DFT results

## rhombohedral tetraaluminium tricarbide
HSE06 results
calculated min. direct gap: 2.88 eV

## SrSc2O4 (strontium scandate) (No. 63)
HSE06 results
calculated E_gap: 4.46 eV

## Ge4Se3S (No. 2)
r²SCAN+D4 results
cell volume per atom: 23.3 Å3/atom

## Ba4Mg(CN2)4F2 (No. 14)
an estimate of Ce³⁺'s light (PBEsol ΔSCF and a learned potential's force constants, scaled to measurement) results
est. Ce(III) 5d-to-4f transition energy in emission: 3.46 eV

## YScSe3 (No. 62)
r²SCAN results
cell volume per atom: 24.3 Å3/atom

## ScFe48Sn15 (No. 42)
r²SCAN results
crystal density: 8.23 g/cc
signed distance to the hull of all other phases (positive above): 89 meV per atom
cohesive energy per atom: 4.26 eV atom⁻¹
DOS(EF): 0.48 per eV per atom

## SrPb3S4 (No. 166), (01-18) slab
r²SCAN+rVV10 results
valence band maximum below the vacuum level: 4.51 eV

## B2 GdZn
r²SCAN results
bulk modulus B0: 61 GPa

## SrCa(O2)2 (C2)
HSE06 results
calculated min. direct gap: 5.60 eV

## Cu2GaAlS4 (No. 82)
HSE06 results
net magnetic moment μ: 0.00 μB/atom

## MgHf4N5 (C2/m)
r²SCAN results
cell volume per atom: 11.3 Å3/atom

## Hf3Cu4Si2 (No. 189)
r²SCAN results
cell volume per atom: 14.9 Å3/atom

## HgCd2Se2S (No. 36)
a search for surface states (r²SCAN+rVV10) results
remark: may differ on a face or cut of like energy
calculated band gap narrowing due to unoccupied surface states: 0.00 eV
calculated band gap narrowing due to occupied surface states: 0.00 eV
calculated part of the energy gap Eg taken up by surface states: 0.00 eV

## Ca8WMo15O32 (C2)
r²SCAN+U results
bulk modulus B0: 143 GPa

## BiAl2S4 (No. 126)
HSE06 results
calculated min. direct gap: 3.50 eV
calculated electronic band gap Eg with SOC included: 2.37 eV

## Li12Ag6In (No. 148)
r²SCAN results
crystal density: 4.44 g/cc
signed distance to the hull of all other phases (positive above): 16 meV per atom
cohesive energy per atom: 2.20 eV atom⁻¹
DOS(EF): 0.32 per eV per atom